- Cu$_3$VS$_3$Te (R3m): PBEsol mean atomic volume 20.1 Å^3/atom
- B20 CoSi (P213), +3% biaxial strain in the (110) plane: MACE-MPA-0 (machine-learned potential) mean atomic volume 11.2 Å^3/atom
- Cd$_3$ZnS$_3$Te (P3m1): r²SCAN mean atomic volume 26.1 Å^3/atom
- In2TeSe (Fmmm), -2.25% biaxial strain in the (010) plane: vdW-DF-cx mean atomic volume 29.2 Å^3/atom
- rocksalt tin telluride, -1.6% uniaxial strain along [001]: r²SCAN mean atomic volume 31.9 Å^3/atom [observed: unstrained SnTe (Fm-3m): volume 31.45 Å³/atom (diffraction)]
- AgScSe2 (Ama2): r²SCAN mean atomic volume 27.7 Å^3/atom
- V4AuAlB2 (P-6m2): MACE-MPA-0 (machine-learned potential) mean atomic volume 12.9 Å^3/atom
- CuAs2O4 (P42/mbc), +0.75% biaxial strain in the (110) plane: r²SCAN+D3(BJ) mean atomic volume 14.6 Å^3/atom [observed: unstrained CuAs2O4 (P42/mbc): volume 14.65 Å³/atom (diffraction)]